Crystal & Space group & Case & Functional & Remark & Maximum zone-center phonon frequency (no LO-TO splitting) [cm-1] & measured \\
\hline
monoclinic GeSiCSn & Cc, No. 9 & at 10 gigapascals & PBEsol & without LO-TO splitting & 834 & - \\
orthorhombic MnCoNi4 & Pmm2, No. 25 & at 20 gigapascals & MEAM (force field) & without LO-TO splitting & 367 & - \\
hexagonal Y3ZnAl3Si2 & P-62m, No. 189 & - & PBEsol & without LO-TO splitting & 294 & - \\
monoclinic Cd4Zn2SeS3Te2 & C2, No. 5 & - & HSE06 & without LO-TO splitting & 284 & - \\
rhombohedral SrCaF2 & R-3m, No. 166 & - & LDA & without LO-TO splitting & 336 & - \\
trigonal HfNbMo2N4 & P3m1, No. 156 & - & PBEsol & without LO-TO splitting & 644 & - \\
rhombohedral Mg2Zn3S3Te2 & R3m, No. 160 & - & HSE06 & without LO-TO splitting & 366 & - \\
tetragonal WCu2In & P4/mmm, No. 123 & - & HSE12s+SOC & without LO-TO splitting & 207 & - \\
CrAl & Pm-3m & - & BEEF-vdW & not the ground state; without LO-TO splitting & 322 & - \\
YNi2Cu4 & I4/mmm & - & PBEsol & without LO-TO splitting & 293 & - \\
tetragonal LiAg4Br5 & I4/m, No. 87 & - & r2SCAN & without LO-TO splitting & 179 & - \\
3R-MoSe2 & - & +1.5% strain along [1-100], no Poisson relaxation & PET-MAD-S 1.6+D3(BJ) (machine-learned potential) & without LO-TO splitting & 352 & MoSe2 (2H, P63/mmc): highest zone-centre phonon = 353 cm⁻¹ (few layers, film, 2 layers, 300 K, confocal Raman) \\
Ga8PAs5Sb2 & R3m & - & r2SCAN & without LO-TO splitting & 358 & - \\
monoclinic NiTi & - & +1.2% [100]/[010] shear strain & MEAM (force field) & doubtful: it relaxed to a cell whose proportions differ from the given one's by over 8%; without LO-TO splitting & 310 & - \\
rhombohedral Pt3Si2 & R-3m, No. 166 & - & HSE06 & without LO-TO splitting & 453 & - \\
rhombohedral Ga3AlBP5 & R3m, No. 160 & [11-20] axis strained uniaxially by -0.75% & PET-MAD-S 1.6+D3(BJ) (machine-learned potential) & without LO-TO splitting & 710 & - \\